With r2SCAN, we obtain for Sr2Mn4GeP3 (C2/m) a largest atomic moment of 3.65 μB, a magnetisation of 0.00 T and a size of the spin polarisation at Fermi level of 0.0 %. With r2SCAN, we obtain for PtGd2As2 (P6_3/mmc) a largest atomic moment of 7.04 μB, a magnetisation of 0.00 T, a size of the spin polarisation at Fermi level of 0.0 % and a lead of parallel spins over the best other order of -2 meV per magnetic atom. In experiments on Ni3TeO6 (R3), the ordered moment is 1.93 μB (for Ni, taken as equal on the three Ni sites, at 1.5 K, by neutron diffraction, on a powder). Calculations on Ni3TeO6 (C2) with r2SCAN+U yield a largest atomic moment of 1.69 μB, a magnetisation of 0.00 T and a lead of parallel spins over the best other order of -31 meV per magnetic atom. Calculations on BeFeMnB (Pmc2_1) with r2SCAN yield a largest atomic moment of 2.42 μB, a magnetisation of 1.37 T, a size of the spin polarisation at Fermi level of 24 % and a lead of parallel spins over the best other order of 125 meV per magnetic atom. With r2SCAN+U+rVV10, we obtain for Mn2NaKO4 (P2_1/m) a largest atomic moment of 3.31 μB, a magnetisation of 0.00 T and a lead of parallel spins over the best other order of -67 meV per magnetic atom. With r2SCAN+U+rVV10, we obtain for Fe2(OH)2F4·3H2O (C2) a largest atomic moment of 4.02 μB, a magnetisation of 0.00 T and a lead of parallel spins over the best other order of -61 meV per magnetic atom. Measurements on CoF3 (R-3c) find an ordered moment of 4.4 μB (for Co, 4.2 K). Calculations on cobalt trifluoride (CoF3) (C2/c) with r2SCANh yield a largest atomic moment of 3.12 μB, a magnetisation of 0.00 T and a lead of parallel spins over the best other order of -132 meV per magnetic atom. With HSE06, we obtain for NiNaF4 (Cmc2_1) a largest atomic moment of 0.88 μB, a magnetisation of 0.16 T and a lead of parallel spins over the best other order of 0.0 meV per magnetic atom. With r2SCAN+U, we obtain for RbNiF4 (Pmma) a largest atomic moment of 0.89 μB, a magnetisation of 0.00 T and a lead of parallel spins over the best other order of -20 meV per magnetic atom. With r2SCAN+rVV10, we obtain for CoMnSi2 (P2_1) a largest atomic moment of 1.76 μB, a magnetisation of 0.54 T, a size of the spin polarisation at Fermi level of 68 % and a lead of parallel spins over the best other order of 15 meV per magnetic atom. Calculations on CrCuCl3 (R-3c) with PBE yield a largest atomic moment of 3.51 μB, a magnetisation of 0.45 T, a size of the spin polarisation at Fermi level of 100 % and a lead of parallel spins over the best other order of 6 meV per magnetic atom. With r2SCAN+U, we obtain for SnCrCs2Cl6 (I4/mmm) a largest atomic moment of 3.48 μB, a magnetisation of 0.00 T and a lead of parallel spins over the best other order of -1 meV per magnetic atom. With PBE, we obtain for iron(II) molybdate (FeMoO4) (F-43m) a largest atomic moment of 3.19 μB, a magnetisation of 0.30 T, a size of the spin polarisation at Fermi level of 100 % and a lead of parallel spins over the best other order of 40 meV per magnetic atom. Calculations on Na15U2P3 (P-3m1) with r2SCAN (remark: the magnetic order is undecided) yield a largest atomic moment of 1.99 μB, a magnetisation of 0.07 T, a size of the spin polarisation at Fermi level of 33 % and a lead of parallel spins over the best other order of 0.0 meV per magnetic atom. Experiment gives MnGe (P213) an ordered moment of 1.83 μB (B20 cubic, for Mn, 10 K, neutron powder diffraction) and a saturation moment per atom of 0.95 μB (B20, in a saturating field, 5 K, approximate; field-induced technical saturation above about 13 T, helimagnet, magnetization curves). Calculations on B20-type manganese monogermanide with PBE yield a largest atomic moment of 2.11 μB, a magnetisation of 0.87 T, a size of the spin polarisation at Fermi level of 45 % and a lead of parallel spins over the best other order of 51 meV per magnetic atom. Calculations on WCrO4 (Cmmm) with r2SCAN+U yield a largest atomic moment of 2.47 μB, a magnetisation of 0.73 T and a lead of parallel spins over the best other order of 3 meV per magnetic atom. With r2SCAN, we obtain for Al2NiCo2Fe (P-3m1) a largest atomic moment of 3.08 μB, a magnetisation of 1.00 T, a size of the spin polarisation at Fermi level of 100 % and a lead of parallel spins over the best other order of 42 meV per magnetic atom. With r2SCAN, we obtain for CrRbS2 (R-3m) (remark: the magnetic order is undecided) a largest atomic moment of 2.86 μB, a magnetisation of 0.40 T and a lead of parallel spins over the best other order of 0.0 meV per magnetic atom. With PBE0, we obtain for CrFe2LiO4 (C2) a largest atomic moment of 3.41 μB, a magnetisation of 0.00 T and a lead of parallel spins over the best other order of -5 meV per magnetic atom. Calculations on RuP2O7 (P2_1) with r2SCAN yield a largest atomic moment of 1.13 μB, a magnetisation of 0.00 T and a lead of parallel spins over the best other order of -16.3 meV per magnetic atom. With PBE, we obtain for Fe3TiN (P4/mmm) a largest atomic moment of 2.57 μB, a magnetisation of 1.44 T, a size of the spin polarisation at Fermi level of 32 % and a lead of parallel spins over the best other order of 67 meV per magnetic atom. Calculations on CoCa4O5 (R-3m) with r2SCAN+U (remark: the magnetic order is undecided) yield a largest atomic moment of 2.65 μB and a lead of parallel spins over the best other order of -0.3 meV per magnetic atom. With PBE, we obtain for Mn2NiPd (P4/mmm) a largest atomic moment of 3.48 μB, a magnetisation of 0.00 T, a size of the spin polarisation at Fermi level of 0.0 % and a lead of parallel spins over the best other order of -293 meV per magnetic atom. With PBE, we obtain for EuCo2Ga3 (Cmcm) a largest atomic moment of 6.71 μB, a magnetisation of 0.00 T, a size of the spin polarisation at Fermi level of 0.0 % and a lead of parallel spins over the best other order of -2 meV per magnetic atom.